* monoclinic Cr<sub>2</sub>F<sub>6</sub>V in P2<sub>1</sub>/c: a test of r2SCAN+U's magnetic order (no splitting calculated) HSE06-calculated average altermagnetic (AM) splitting of opposite-spin bands 0.000 eV
* cubic CoF<sub>6</sub>K<sub>2</sub> in Fm-3m: r2SCAN+U calculated smallest direct gap 2.37 eV
* rhombohedral Ba<sub>3</sub>Sb<sub>2</sub> in R-3c: r2SCAN+rVV10 formation enthalpy -1.19 eV atom⁻¹ [measured: Ba3Sb2 (phase not stated): formation enthalpy = -733 kJ/mol]
* monoclinic KO<sub>8</sub>S<sub>2</sub>Y in C2: DFT-PBEsol calculated smallest direct gap 5.75 eV
* monoclinic Cl<sub>6</sub>Na<sub>3</sub>Ti in P2<sub>1</sub>/c: r2SCAN+U mass density 2.38 g/cc, energy relative to competing phases 1 meV per atom
* tetragonal Cl<sub>4</sub>Cs<sub>2</sub>I<sub>2</sub>Pt in I4/mmm: r2SCAN+rVV10 volume 32.3 A^3/atom
* NpPd2Cd3 in P6/mmm: DFT-PBE magnetic moment per atom 0.80 μB/atom
* tetragonal CsNaS in P4/nmm: DFT-r2SCAN volume 30.3 A^3/atom [measured: volume = 30.43 Å³/atom (diffraction)]